Within r2SCAN meta-GGA, Na2SiSe4 (No. 12) is found to have a r2SCAN band gap before spin-orbit correction of 1.21 eV.
Tl2ErBiS4 (No. 10) was studied in r²SCAN+rVV10, where its average volume per atom equals 26.0 Å^3/atom.
Within r2SCAN meta-GGA, Yb4Ni6Al23 (C2/m) is found to have an ε″ (interband, 0.5 eV) of 87, an ε″ (interband, 0.75 eV) of 58, an ε″ (interband, 1 eV) of 41, an ε″ (interband, 1.25 eV) of 32, an ε″ (interband, 1.5 eV) of 31 and an ε″ (interband, 2 eV) of 25.
Li3Y2BiSe6 (No. 12) was studied in r2SCAN meta-GGA, where its valence-band separation E_v1 − E_v2 equals 0.04 eV.
Within r2SCAN meta-GGA, Ba2In4Sn3Ge (No. 115) is found to have a calculated band-gap energy (incl. SOC) of 0.00 eV.
Within r2SCAN meta-GGA, ZrTiAs (No. 139) is found to have a Bader volume averaged over Zr sites of 16.3 Å^3, a Bader volume averaged over Ti sites of 12.8 Å^3 and a Bader volume averaged over As sites of 24.0 Å^3.
Within r2SCAN meta-GGA, ZrRhIrIn (I-4m2) is found to have an occupation n_5s per In atom of 1.1, a barycentre of the filled part of the In 5s band referenced to the Fermi energy of -6.85 eV, an occupation n_5p per In atom of 2.3 and a barycentre of the filled part of the In 5p band referenced to the Fermi energy of -3.72 eV.
C11H9CuIN3O (No. 2) was studied in r²SCAN+rVV10, where its modulus of elasticity in shear equals 3.8 GPa, its E equals 10.2 GPa, its ν equals 0.36, its mass per unit volume equals 2.13 g cm⁻³, its bulk modulus equals 11.1 GPa and its Ranganathan–Ostoja-Starzewski anisotropy index equals 9.3.
CrFeAl (No. 107) was studied in r2SCAN meta-GGA (remark: With all its spins parallel, the crystal lies 131 meV per spin above this order in r2SCAN, which is far less than in the model. So its spins don't follow the model, and none of these values can be relied on), where its site-averaged Cr spin moment (incl. induced contributions) equals 2.59 μ_B and its site-averaged Fe spin moment (incl. induced contributions) equals 1.59 μ_B.
Within r²SCAN+U, TlAgPuBr5 (C2/c) is found to have an avg. Bader charge (Tl) of 0.75 e, an avg. Bader charge (Ag) of 0.51 e, an avg. Bader charge (Pu) of 1.95 e and an avg. Bader charge (Br) of -0.64 e.
Within HSE06 hybrid DFT, C10H10N4O (P-1) is found to have a calculated band gap of 3.84 eV.
PbCu2(TeO3)2Cl2 (No. 4) was studied in r2SCAN meta-GGA, where its average volume per atom equals 16.9 Å^3/atom.
La2NiPdSi4 (No. 38) was studied in r2SCAN meta-GGA, where its Fermi-level DOS projected onto La 5d orbitals (per eV per La atom) equals 0.52, its Fermi-level DOS projected onto La 4f orbitals (per eV per La atom) equals 0.085, its Fermi-level DOS projected onto Ni 3d orbitals (per eV per Ni atom) equals 0.43, its Fermi-level DOS projected onto Pd 4d orbitals (per eV per Pd atom) equals 0.19 and its Fermi-level DOS projected onto Si 3p orbitals (per eV per Si atom) equals 0.26.
La3In2Al4 (No. 12) was studied in r2SCAN meta-GGA, where its 46 component of the elastic stiffness tensor in Voigt notation equals -2.4 GPa.
Within r²SCAN+U, CuSnF6 (No. 15) is found to have an average volume per atom of 12.8 Å^3/atom. As measured, CuSnF6 (R-3) has a volume of 13.12 Å³/atom (diffraction).
Within r²SCAN+rVV10, RbAs2S4 (P-1) is found to have a 11 component of the elastic stiffness tensor in Voigt notation of 55.7 GPa, a 12 component of the elastic stiffness tensor in Voigt notation of 16.5 GPa, a 13 component of the elastic stiffness tensor in Voigt notation of 15.8 GPa, a 22 component of the elastic stiffness tensor in Voigt notation of 16.5 GPa, a 23 component of the elastic stiffness tensor in Voigt notation of 7.0 GPa and a 33 component of the elastic stiffness tensor in Voigt notation of 38.4 GPa.